Computed values

Formula, Theory, a-axis length [Å], b lattice parameter [Å], Cell parameter along the c axis [Å], Beta [°], experiment
monoclinic potassium chlorate(V), hybrid DFT (HSE06), 4.683, 5.674, 7.261, 109.85, "a = 4.657, b = 5.591, c = 7.099 Å (single crystal, single-crystal X-ray diffraction, on the paper's own axes)"
alpha-calcium tetraborate, HSEsol, 7.781, 9.813, 14.315, 121.27, -